DFT results

formula & symmetry & functional & remark & result & experiment \\
\hline
CaMgSi & Pnma, orthorhombic & hybrid DFT (HSE06) & - & theoretical least direct gap 0.33 eV & band gap = 0.26 eV (photoemission) \\
Mn2Rh3Ge & I4/mmm & r²SCAN+rVV10 & - & largest atomic moment 3.93 μB; magnetisation 1.30 T; size of the spin polarisation at Fermi level 52 %; lead of parallel spins over the best other order 26 meV per magnetic atom & - \\
orthorhombic MoRuP & - & DFT (r2SCAN) & - & volume 13 Å³/atom & - \\
K2TiIrO6 & Fm-3m & DFT (r2SCAN) & - & formation energy -1.9 eV/atom & - \\
MoO3 & P4/nmm, tetragonal & r²SCAN+U & - & magnetic moment 0.0 μB/atom & - \\
Rb3ZnP2H & Cm, monoclinic & DFT (r2SCAN) & - & volume 37 Å³/atom & - \\
Cs2NaGaAs2 & Ibam & HSEsol & - & volume 31 Å³/atom & - \\
Na11Ni5O16 & Cm, monoclinic & r²SCAN+U & the magnetic order is undecided & largest atomic moment 0.72 μB & - \\